DFT-HSE06 run on CaSnSr (space group No. 62) finished: calculated minimum direct energy gap = 0.64 eV, calculated band gap including spin-orbit coupling = 0.60 eV
r²SCAN+rVV10 run on BaGa5Y4 (space group No. 51) finished: E_surf for the lowest-energy termination of the most easily formed face = 0.26 J/m², work function Φ for the most stable facet and termination = 2.07 eV
a calculation of Ce³⁺'s light (r²SCAN+U ΔSCF and a learned potential's force constants) run on LaAlBr6 (space group P-1) finished: width of each of the two Ce³⁺ emission bands at room temperature = 158 meV
r²SCAN+rVV10 run on Ga4Sb2SeSn (space group No. 121) finished: volume per atom = 27 A^3/atom
DFT-r2SCAN run on PdSn6Y2(151) (space group No. 65) finished: E_surf = 0.8 J/m²
DFT-r2SCAN run on CuSbSr (space group No. 194) finished: compression modulus = 53 GPa
r²SCAN+U run on LaMn3O12Ti4 (space group No. 204) finished: density = 5.22 g/cm^3, energy above the lowest-energy combination of other phases = 31 meV/atom, density of states at the Fermi level = 0.14 per eV per atom
DFT-r2SCAN run on W3BC (space group Cmcm) finished: compression modulus = 356 GPa
DFT-r2SCAN run on La2O6W (space group No. 15) finished: rigidity modulus = 31 GPa, E = 83 GPa
r²SCAN+U run on O48RhTi23 (space group No. 8) finished: rigidity modulus = 67 GPa, E = 180 GPa
DFT-r2SCAN run on F6NbSr (space group No. 166) finished: density = 2.89 g/cm^3, energy above the lowest-energy combination of other phases = 62 meV/atom, cohesive energy per atom = 5.31 eV atom⁻¹
r²SCAN+U run on CaCoMg14O16(001) (space group No. 47) finished: ΔE_ads(NH3) at a metal/metalloid cation site = -0.58 eV
RPBE run on tricobalt boride (Co3B) (space group No. 82), (110) slab (remark: on (110), O nearest to Co, H to B) finished: RPBE energy barrier for dissociative chemisorption of H2O(g) = 0.63 eV, activation barrier Ea for H2O(ads) dissociation calculated with the RPBE functional = 0.96 eV, H2O dissociation TS energy (RPBE) = 0.63 eV
r²SCAN+rVV10 run on magnesium acetylide (MgC2) (space group No. 136) finished: m*_DOS,e = 0.51 m_0, DOS effective mass md* for holes = 3.68 m_0, minimum interband spacing to the next-higher band over near-edge electron states = 2.58 eV, effective electron mass mn* in the direction of lowest mass = 0.32 m_0, heaviest principal electron mass = 1.28 m_0, splitting between the spin-up and spin-down conduction band minima = 0.00 eV
r²SCAN, from the Fermi surface run on AlHfRu2 (space group No. 225) finished: mean plasma energy ħω_p = 4.77 eV
r²SCAN+rVV10 run on Cs14O3Te2 (space group No. 166) finished: density = 3.23 g/cm^3, energy above the lowest-energy combination of other phases = 34 meV/atom, cohesive energy per atom = 2.26 eV atom⁻¹, density of states at the Fermi level = 0.10 per eV per atom
DFT-r2SCAN run on Mn20Co59 (space group I-4) finished: volume per atom = 12 A^3/atom
DFT-r2SCAN run on Rh2InPb (space group Fm-3m) finished: site magnetic moment (max.) = 0.32 μ_B, saturation magnetisation μ_0M_s = 0.11 T, magnitude of the spin polarisation of the Fermi-level density of states = 20 %, E(lowest non-FM order) − E(FM) = 6 meV per magnetic atom
r²SCAN+rVV10 run on AgLi2Sb (space group No. 63) finished: E_form = -0.4 eV atom⁻¹
DFT-HSE06 run on LiSiSe2 (space group P-1) finished: calculated minimum direct energy gap = 2.81 eV, calculated band gap including spin-orbit coupling = 2.70 eV
r²SCAN+U run on alpha-vanadium(IV) oxide sulfate(001) finished: ionization energy = 6.8 eV
r²SCAN+rVV10 run on SnGe5 (space group P-1) finished: E_form = 0.0 eV atom⁻¹
r²SCAN+rVV10 run on Bi2Se6Sn3 (space group No. 166), neutral missing bismuth atom (v_Bi) finished: change in net magnetic moment per vacancy = 0.00 μ_B
DFT-r2SCAN run on Pd7Te (space group No. 225) finished: rigidity modulus = 26 GPa, E = 73 GPa